DFT results

Calculations on Hf2SSe3 (space group P-3m1) with DFT-r2SCAN yield a calculated smallest direct gap of 1.513 eV. In the lab, Hf2SSe3 (alloy, P-3m1) shows a band gap of 1.35 eV (300 K, optical absorption edge). With GW (G₀W₀@LDA), we obtain for SnI4 (space group P-43m) a calculated smallest direct gap of 2.244 eV. Experiment gives SnI4 (Pa-3) an optical gap of 2.6 eV (film, UV-vis absorption). Calculations on MoSeTe (space group R3m) (-1.2% biaxial strain in the (0001) plane) with GW (G₀W₀@PBEsol) yield a calculated smallest direct gap of 1.710 eV. Calculations on h-BN (space group P63/mmc) (at 4 GPa) with HSE06@PBE yield a calculated smallest direct gap of 4.448 eV. When BN (hexagonal (layered), P63/mmc) is measured, the smallest direct gap is 6.42 eV (film, 300 K, photocurrent excitation spectroscopy). With DFT-PBEsol, we obtain for TiO2 (space group Fm-3m) (on the lattice of ZrO2) a calculated smallest direct gap of 1.475 eV. When unstrained TiO2 (anatase, I41/amd) is measured, the smallest direct gap is 3.98 eV (experiment quoted from earlier work). Calculations on Y2TaNbO8 (space group C2) (-0.75% uniaxial strain along [001]) with DFT-HSE06 yield a calculated smallest direct gap of 5.483 eV. Calculations on PtAs2 (space group C2/c) (on the lattice of NiAs2) with DFT-PBE yield a calculated smallest direct gap of 0.555 eV. Calculations on HfTiSn2S8 (space group C2/m) with DFT-PBEsol (remark: doubtful: the gap is so narrow that the bands may be crossed or inverted) yield a calculated smallest direct gap of 0.130 eV.